formula, space group, system, method, result, measured
YPd2Si2, I4/mmm, -, PBEsol, D_calc 7.144 g/cm3; mean nearest-neighbor separation 2.525 Å; a-axis length 4.096 Å; unit-cell parameter c 9.917 Å; Y-site bond length averaged over the 16 nearest neighbours 3.168 Å, "a = 4.128, c = 9.857 Å (powder, X-ray diffraction)"
cubic ordered Sc0.25Al0.75N, "Pm-3m, No. 221", -, PBEsol, D_calc 4.116 g/cm3; mean nearest-neighbor separation 2.093 Å; a-axis length 4.187 Å; mean interatomic distance between scandium and its 6 nearest neighbouring atoms 2.093 Å; mean interatomic distance between aluminum and its 6 nearest neighbouring atoms 2.093 Å, -
orthorhombic InBr, "Cmcm, No. 63", -, PBEsol, D_calc 5.342 g/cm3; mean nearest-neighbor separation 2.988 Å; a-axis length 4.470 Å; unit-cell parameter b 12.03 Å; unit-cell parameter c 4.502 Å; Br-site bond length averaged over the 5 nearest neighbours 3.172 Å, "density 4.98 g/cm³, a = 4.46, b = 12.39, c = 4.73 Å (diffraction, on the paper's own axes)"
AlBAs2, R3m, -, PBEsol, D_calc 4.286 g/cm3; mean nearest-neighbor separation 2.180 Å; a-axis length 3.678 Å; unit-cell parameter c 18.62 Å; Al-site bond length averaged over the 4 nearest neighbours 2.384 Å, -
AgI, Fm-3m, -, r²SCAN, D_calc 6.793 g/cm3; mean nearest-neighbor separation 3.061 Å; a-axis length 6.123 Å; I-site bond length averaged over the 6 nearest neighbours 3.061 Å, AgI (phase not stated): density 5.67 g/cm³ (298 K)
β-LiAl, -, ε_biax = +1% in the (001) plane, PBEsol, D_calc 1.772 g/cm3; mean nearest-neighbor separation 2.744 Å; shortest Al–neighbor distance in the first coordination shell 2.744 Å; longest Al–neighbour distance in the first coordination sphere 2.744 Å; perpendicular strain ε_⊥ along the (001) normal -1.207 %, "unstrained LiAl (δ, cubic, Fd-3m): density 1.725 g/cm³"
B2 LuAu, Pm-3m, -, PBEsol, D_calc 14.69 g/cm3; mean nearest-neighbor separation 3.011 Å; a-axis length 3.477 Å; Lu-site bond length averaged over the 8 nearest neighbours 3.011 Å, "a = 3.495 Å (CsCl type, 298 K)"
LaPdPb2, P4/mmm, -, PBEsol, D_calc 10.92 g/cm3; mean nearest-neighbor separation 3.266 Å; a-axis length 4.619 Å; unit-cell parameter c 4.703 Å; mean interatomic distance between lead and its 12 nearest neighbouring atoms 3.286 Å; mean interatomic distance between palladium and its 12 nearest neighbouring atoms 3.286 Å, -
MgHgSe2, R3m, -, PBEsol, D_calc 5.771 g/cm3; mean nearest-neighbor separation 2.598 Å; a-axis length 4.293 Å; unit-cell parameter c 20.71 Å; Hg-site bond length averaged over the 4 nearest neighbours 2.651 Å, -
orthorhombic HfGe3O8, "Immm, No. 71", -, PBEsol, D_calc 7.094 g/cm3; mean nearest-neighbor separation 1.911 Å; a-axis length 5.964 Å; unit-cell parameter b 6.345 Å; unit-cell parameter c 6.487 Å; mean interatomic distance between germanium and its 6 nearest neighbouring atoms 1.921 Å, -
tetragonal ordered Mg0.5Zn0.5Te, "P-4m2, No. 115", -, PBEsol, D_calc 4.687 g/cm3; mean nearest-neighbor separation 2.679 Å; mean interatomic distance between zinc and its 4 nearest neighbouring atoms 2.649 Å; mean interatomic distance between magnesium and its 4 nearest neighbouring atoms 2.768 Å, -
rock-salt SrTe, -, ε_biax = +1.6% in the (001) plane, PBEsol, D_calc 4.804 g/cm3; mean nearest-neighbor separation 3.295 Å; shortest Te–neighbor distance in the first coordination shell 3.295 Å; longest Te–neighbour distance in the first coordination sphere 3.360 Å; perpendicular strain ε_⊥ along the (001) normal -0.384 %, "unstrained SrTe (rock-salt, Fm-3m): density 4.83 g/cm³"